Calculated properties

formula	space group	system	theory	ionisation energy [eV]	experiment
o-hafnium oxide(100) surface	Pca2_1	7.8-Å-thick slab	PBEsol	7.24	-
ordered HfS1.25Se0.75	Cm	two-dimensional (2D) nanosheet, 2 layers thick	HSE06@PBE	6.41	-
B4 zinc oxide(10-10) surface	-	11.4-Å-thick slab	PBE	5.81	ionisation energy = 7.82 eV ((10-10) face)
wurtzite GaN	P63mc	(10-10) surface, 11.2 Å film	MS2	5.78	GaN (P63mc): ionisation energy = 7.5 eV (p-type; sum of electron affinity and band gap)